DFT results

compound; space group; case; functional; remark; result; lab value
the aqueous reaction HF + Si(GeH3)(OSiH3)3 → SiF(OSiH3)3 + GeH4; -; undissociated molecules at 1 mol/L in pure water, no explicit solvent; r²SCAN-D4/SMD//B3LYP-D4; "checked against only a few measurements; the continuum hydrates HF too weakly"; ΔG of reaction (25 °C) -144.2 kJ mol⁻¹; -
amorphous InGaZnO_x (In/Ga/Zn molar ratio 1/1/2); -; "In atom (bonded to 5 O; 2.84 Å from the defect) at interstitial H (charge +1; as a hydroxyl; nearest metals Ga at 2.4 Å, Ga at 2.6 Å, In at 2.8 Å, Zn at 3.1 Å and In at 3.3 Å)"; LAK on r²SCAN geometries; "such values missed their lab check, which had only other elements; a learned potential made the glass"; indium-115 quadrupolar coupling C_Q 292 MHz; -
clean (111)-oriented platinum surface; -; one impact of a neutral 6.8 eV Xe atom, incident axis tilted 45° from the surface normal, two top-layer Pt atoms 1.08 and 1.87 Å off axis, slab T = 0 K, depth from the top host atom (+ below, − above); r²SCAN molecular dynamics; one trajectory, not a mean; "projectile depth after 129.6 fs -1.79 Å; projectile depth after 135.6 fs -1.79 Å; projectile depth after 193.4 fs -2.41 Å; projectile depth after 247.1 fs -3.23 Å; projectile depth after 273.9 fs -3.63 Å; projectile depth after 327.8 fs -4.43 Å"; -
Ru(CO)3(ads) → Ru(CO)2(ads) + CO(ads) on Ru(10-15); -; -; optB88-vdW//rev-vdW-DF2; this method puts whole depositions too far uphill; reaction energy for separately adsorbed reactants and products -0.20 eV; -
gas-phase reaction RuO4 + SiF(OSiH3)3 → RuO3(OSi(OSiH3)3)F; -; "second reactant: a molecular model of a fluoride; surface modeled: silica"; ωB97M-V//ωB97X-D3(BJ); "not checked against measurements; the saddle lies below the product; a lower saddle may exist"; ΔH‡(298 K) relative to separated reactants on the singlet surface 127.8 kJ mol⁻¹; -
an O vacancy near the interface of orthorhombic Hf0.5Zr0.5O2(100) on amorphous SiO2; -; 0.4 Å into the orthorhombic Hf0.5Zr0.5O2 from interface 2, at a site bonded to 1 Hf + 1 Zr; HSE06 hybrid DFT; "one site in one model; a metastable level; this method missed its lab check"; "ε(+2/+1) − E_VBM (orthorhombic Hf0.5Zr0.5O2) 4.66 eV; transition level below conduction band of orthorhombic Hf0.5Zr0.5O2 (+2/+1) 0.90 eV; thermodynamic charge-state transition energy (+2/+1) measured from the valence band top of amorphous SiO2 5.11 eV; (+2/+1) charge transition level below the CBM of amorphous SiO2 2.36 eV; ε(+1/0) − E_VBM (orthorhombic Hf0.5Zr0.5O2) 4.52 eV; transition level below conduction band of orthorhombic Hf0.5Zr0.5O2 (+1/0) 1.04 eV"; -
CsCl-type NiAl; -; -; rev-vdW-DF2; -; average volume per atom 11.9 Å³ per atom; volume = 11.96 Å³/atom (diffraction)
low-density amorphous InGaZnO4 (mass density 4.75 g/cm³) containing an O_i defect; -; at a site where it rests at charge 0 as a peroxide ion, with O bonded to Ga at 1.94 Å, Zn at 2.21 Å, and O bonded to Ga at 2.05 Å, In at 2.21 Å, Fermi level at the conduction band minimum, against ½O2; HISS; "a learned potential made the glass; not checked against measurements, and a related check on crystals missed; a single hole may be bound too weakly; one site in one model; includes a lasting rearrangement of the glass"; E_f (q = -1) -0.94 eV; -
gaseous AlH2(NH2); -; name: amidodihydridoaluminium; ωB97M-V without VV10//ωB97X-D3(BJ); not checked against measurements; α_iso (static, electronic) 5.87 Å³; -
zinc-blende GeSi; F-43m; Pd on Si's site, ordered model, neutral, 1e20 defects/cm³; r²SCAN + T-matrix and Boltzmann transport; "this method missed its lab check; rough, as its electronic state depends on the k-points; the real, disordered material conducts heat much less well; rough, as an atom is too loosely held to be harmonic"; "mean inverse phonon lifetime at 0.5 THz from defect-induced force-constant changes alone 220 ns⁻¹; mean inverse phonon lifetime at 1 THz from defect-induced force-constant changes alone 23 ns⁻¹; mean inverse phonon lifetime at 1.5 THz from defect-induced force-constant changes alone 55 ns⁻¹; mean inverse phonon lifetime at 2 THz from defect-induced force-constant changes alone 120 ns⁻¹; mean inverse phonon lifetime at 3 THz from defect-induced force-constant changes alone 97 ns⁻¹; mean inverse phonon lifetime at 4 THz from defect-induced force-constant changes alone 89 ns⁻¹"; -
gas-phase dissociation ZrF4(NH3)⁺ (in loosely held pieces) → ZrF3(NH3)⁺ + F; -; -; ωB97M-V//ωB97X-D3(BJ); not checked against measurements; D(0 K) 2.32 eV; -
4H-SiC; -; O_C–O_C center, 4H polytype, charge -1, spin 1/2, on the hexagonal site of C and the hexagonal site of C, about C1 symmetry, nucleus: Si with 1 O at 1.86 Å and 3 C at 1.92 to 1.94 Å, with the most spin; HSE06 hybrid DFT; the isotropic part lacks core polarization; "²⁹Si HFC A_xx (principal value of smallest magnitude) -238 MHz; ²⁹Si A-tensor principal component of second-largest magnitude -241 MHz; largest-magnitude principal component of A(²⁹Si) -313 MHz"; -
H/Si(001)-(2×1) with ε∥ = +1.5%; -; reaction H* + H* → H2(g) (recombinative desorption) with one atom from each of two neighbouring top atoms that aren't dimerised (SiH-H and SiH-H), 2.44 nm² surface cell; r²SCAN+rVV10; -; "zero-point correction to the activation barrier -0.16 eV; zero-point energy correction to the reaction energy to the separated products -0.14 eV"; -
amorphous form of Ga2O3; -; Ga atom (bonded to 4 O at 1.81 to 1.88 Å), non-defective cell, melt-quench realization 4; LAK on r²SCAN geometries; "such values missed their lab check; a learned potential made the glass"; quadrupole interaction constant C_Q of the ⁷¹Ga nucleus -20.0 MHz; -
P4mm PbZr0.5Ti0.5O3(001) slab between two SrO-terminated SrNbO3(001) electrodes held at the same potential; -; 17 cation planes thick, ending in (Zr,Ti)O2, ordered alloy, cubic perovskite SrNbO3 strained to fit the film, abrupt single-domain model; r²SCAN+rVV10; "not checked against measurements; sensitive to the k-mesh; carriers spilled into the film in r2SCAN+rVV10, so barriers and fields reflect a pinned band edge, not the interface"; electric field in the film perpendicular to the interfaces (positive in the polarisation direction) -2.6 MV/cm; -
gaseous PBr2⁻; -; anion of: phosphorus dibromide; ωB97M-V//ωB97X-D3(BJ); -; GS spin multiplicity 1; -
bare Cu(111); -; "reaction SiMe3Cl → C3H8ClSi* + H* (by C-H scission; SiMe3Cl = chlorotrimethylsilane), 0.88 nm² cell, gas at 10 Pa"; transition-state theory on optB88-vdW//r²SCAN+rVV10; "r2SCAN+rVV10 missed its lab check on sticking probabilities; assumes that the H is carried off"; "log10 of net reaction events per site per second at 150 °C, disregarding competing reactions -10.4; log10 of net reaction events per site per second at 250 °C, disregarding competing reactions -8.3; log10 of net reaction events per site per second at 350 °C, disregarding competing reactions -6.9; log10 of net reaction events per site per second at 450 °C, disregarding competing reactions -5.8"; -
pristine (001) facet of C54-type TiSi2; -; "surface Ti atom (bonded to H and 8 Si, and to C and Al of the adsorbate; 0.1 Å above the adsorbate-free surface's top heavy atom) beside intact adsorbed AlEt3, areal coverage of 0.64 per square nanometer"; r²SCAN on r²SCAN+rVV10 geometries; "the thin slab distorts; the surface is metastable, as it has a lower form"; "atoms-in-molecules (AIM) charge on Ti in the ground state 1.32 e; net Bader charge of the core-ionized titanium atom, core-hole charge included 0.91 e"; -
clean, OH-free siloxane surface of α-quartz SiO2(0001); -; reaction H2O → OH* + H* (dissociative adsorption), 1.44 nm² supercell; r²SCAN+rVV10; not checked against measurements; "pre-reaction adsorption energy (negative = energetically favorable) -0.21 eV; reaction energy (from the separated reactants to the product, at the best site found) 1.48 eV"; -
sinoite (Si2N2O); -; H_i–H_i center, charge 0, Cs symmetry, atom: one of the defect's two H, with 1 H as neighbours; r2SCAN meta-GGA; -; "largest eigenvalue of the on-site force-constant matrix (all other atoms held fixed) 37.9 eV/Å²; middle eigenvalue of the on-site force-constant matrix with all other atoms held fixed 0.85 eV/Å²; self-force constant along the softest principal axis with the rest of the lattice frozen 0.82 eV/Å²; ΔZPE (H − D, harmonic approximation) 59 meV"; -
C_i at the tetragonal MoSi2(110)/Ta-terminated WC-type TaN(0001) coincidence-lattice interface; -; area per solute 0.71 nm², supercell with 4:9 surface cells, rotation angle 0.1°, in-plane strains in TaN of 2.8% and 2.5%; RPBE; "the same calculation in r2SCAN missed its lab check; an idealized interface, with no sites tried inside the TaN; a lower, rearranged form isn't counted; the conductor would break within itself first"; effect of solute on work of separation, per solute atom, Rice-Wang (positive = cohesion-enhancing, negative = embrittling), TaN-side fracture surface carrying the solute -1.03 eV; -
the reaction AlHF2* → AlF2* + H* on Al/Co-terminated CoAl(110); -; -; optB88-vdW//rev-vdW-DF2; this method puts whole depositions too far uphill; reaction energy for separately adsorbed reactants and products -0.03 eV; -
gas-phase dissociative ionization e⁻ + MoCpCl(CO)2 → MoCpCl(CO) + CO⁺ + 2 e⁻; -; -; r²SCAN-D4//ωB97X-D3(BJ); "not checked against measurements; a ground state's spin is unsure"; thermodynamic threshold (T = 0 K) 15.56 eV; -
O-deficient site (V_O) with 2 H added, close to the a-HfO2/a-InGa3Zn2O8 interface; -; 1.4 angstroms inside the InGa3Zn2O8 (amorphous) from interface 1; HSE06 hybrid DFT; "one site in one model; includes a wider rearrangement of the stack; a lower structure may be missing; the passivant doesn't stay bonded at the defect; not checked against measurements"; "passivation energy gain relative to 2 free H atoms (positive = bound), for charge +2 both with and without the added atoms 5.85 eV; total binding energy with respect to 2 isolated H atoms (positive = stable), Fermi level at the a-InGa3Zn2O8 valence band edge 12.28 eV; −ΔE for the capture of 2 free H atoms, E_F at midgap of a-InGa3Zn2O8 9.42 eV; total energy gain from adding 2 free H atoms, with the Fermi level at the bottom of the conduction band of amorphous InGa3Zn2O8 6.56 eV"; -
Al; #225; Nb_Al center; r2SCAN meta-GGA; -; "ΔV_rel, 216-site supercell 2.8 Å³; distance from the point-defect atom to the closest aluminum atom 2.81 Å"; -
the gas-phase ion-pair formation e⁻ + TiCp(NH2) → Ti(NH2)⁺ + Cp⁻ + e⁻; -; -; ωB97M-V//ωB97X-D3(BJ); "not checked against measurements; unsure, as CCSD(T) disagrees"; thermodynamic threshold (T = 0 K) 8.76 eV; -
conversion of HF and GeCl(OH)3 to HCl and GeF(OH)3 in an aqueous medium; -; pure water as a continuum only, non-dissociated solutes at 1 mol/L; ωB97M-V/SMD//B3LYP-D4; "checked against only a few measurements; the continuum hydrates HF too weakly"; "ΔG of reaction (25 °C) 4.4 kJ mol⁻¹; ΔE_rxn (electronic) 11.5 kJ mol⁻¹"; -
Ni in place of one Ta atom in the top plane of the Ta(110) surface; -; -; rev-vdW-DF2; -; "signed vertical distance of Ni above the clean slab's top atoms -0.26 Å; off-site displacement of Ni 0.26 Å; distance from the nickel atom to its nearest tantalum neighbor 2.56 Å; Bader charge on Ni -0.77 e; Δr_max (host atoms) 0.06 Å"; -
Mo (110), bare; -; "reaction SiH3(NiPr2) → SiH2(NiPr2)* + H* (SiH3(NiPr2) = (diisopropylamino)silane) at a full inhibitor layer of aniline (bound by aniline → C6H6N* + ½ H2; 2.6 per nm²), 1.54 nm² supercell"; r²SCAN+rVV10; -; "length of the reacting Si–H bond in the transition-state structure 2.52 Å; length of the reacting H–Mo bond in the transition-state structure 1.84 Å"; -
bixbyite In2O3; #206; Hf_In–O_i center, charge +1, C1 symmetry, local vibrational mode: the 2nd highest of 2, an asymmetric Hf-O-In stretch; r2SCAN meta-GGA; "its lab check passed, but had no case like this; may lie within the host's longitudinal optical band"; "Δω_harm (¹⁶O → ¹⁸O at the defect O) -11.2 cm⁻¹; harmonic wavenumber shift Δν for ¹⁸O-for-¹⁶O substitution at a neighboring oxygen atom -6.0 cm⁻¹"; -
YPd5Al2; I4/mmm; r2SCAN structure; DFT (PBEsol); -; "specific Sharvin conductance, (001) plane 0.242 ×10¹⁵ S/m²; specific Sharvin conductance, (100) plane 0.370 ×10¹⁵ S/m²; specific Sharvin conductance, (110) plane 0.416 ×10¹⁵ S/m²; specific Sharvin conductance, (101) plane 0.370 ×10¹⁵ S/m²; specific Sharvin conductance, (111) plane 0.409 ×10¹⁵ S/m²"; -
gas-phase reaction SnMe3(SiH3) → SnMe2(SiH3) + Me; -; -; a collision-limit estimate on r²SCAN-D4//PBE0-D3(BJ); not checked against measurements; "log10 of the upper limit to the high-pressure-limit rate constant (s⁻¹) at 200 °C -9.7; log10 of the upper limit to the high-pressure-limit rate constant (s⁻¹) at 300 °C -4.8; log10 of the upper limit to the high-pressure-limit rate constant (s⁻¹) at 400 °C -1.3"; -